Calculated properties

When HfZrO4 (space group Pmn21) (at 2 GPa) is calculated with DFT-PBEsol, the mean atomic volume is 12 Å³ per atom.
We ran DFT-PBEsol on cubic perovskite STO (-1% uniaxial strain along [001]) and found that its mean atomic volume is 12 Å³ per atom. Measurements on unstrained SrTiO3 (Pm-3m) find a volume of 11.91 Å³/atom (diffraction).
We ran PET-OMat-S (machine-learned potential) on Cu2InScO4 (space group P-3m1) and found that its mean atomic volume is 14 Å³ per atom.
When TlMnF3 (thallium manganese fluoride) (space group Pm-3m) (+0.75% uniaxial strain along [001]) is calculated with PET-OMat-S (machine-learned potential), the mean atomic volume is 16 Å³ per atom.
We ran DFT-PBE on CGe3PbSi3 (space group R3m) (at 1.5 GPa) and found that its mean atomic volume is 20 Å³ per atom.
When CsF6RbZr (space group P-3m1) (-0.75% uniaxial strain along [1-100]) is calculated with DFT-PBEsol, the mean atomic volume is 18 Å³ per atom.
When hcp magnesium metal (space group P63/mmc) (+2.25% uniaxial strain along [11-20]) is calculated with LAK, the mean atomic volume is 22 Å³ per atom. In the lab, unstrained Mg (P63/mmc) shows a volume of 23.79 Å³/atom (diffraction).
When Ge2NiPt2 (space group Amm2) is calculated with DFT-PBE, the mean atomic volume is 16 Å³ per atom.
We ran DFT (LDA) on CoAl (cobalt aluminide) (space group P63/mmc) (remark: doubtful) and found that its mean atomic volume is 11 Å³ per atom.
When wurtzite boron nitride (-3% uniaxial strain along [11-20]) is calculated with DFT-PBEsol, the mean atomic volume is 6 Å³ per atom. Measurements on unstrained BN (F-43m) find a volume of 5.91 Å³/atom (diffraction).
We ran DFT-PBEsol on MgMnTe4 (space group P21/c) and found that its mean atomic volume is 24 Å³ per atom.
When MAX-phase niobium gallium carbide is calculated with revTPSS, the mean atomic volume is 14 Å³ per atom.